Computed values

1. silver zinc oxide (Ag2Zn3O4) (R-3m, No. 166): DFT (r2SCAN) volume 14 Å³ per atom
2. thallium indium tantalum sulfide (Tl2InTaS5) (P21/m, No. 11): DFT (r2SCAN) volume 24 Å³ per atom
3. scandium carbide (Sc4C3) (R-3m, No. 166): DFT (r2SCAN) volume 15 Å³ per atom
4. ruthenium palladium antimonide (Ru2Pd3Sb5) (P21/m, No. 11): r²SCAN+rVV10 volume 19 Å³ per atom
5. Cr2RuS5 (Pmn21): r²SCAN+rVV10 volume 16 Å³ per atom
6. cobalt silver tin germanide (CoAgSnGe2) (I4/mmm, No. 139): DFT (r2SCAN) volume 18 Å³ per atom
7. yttrium scandium zirconium phosphide (Y2Sc2ZrP3) (Cmcm, No. 63): r²SCAN+rVV10 volume 19 Å³ per atom
8. cesium manganese telluride (Cs2MnTe2) (Ibam, No. 72): r²SCAN+rVV10 volume 43 Å³ per atom; vs lab value: volume = 43.20 Å³/atom (diffraction)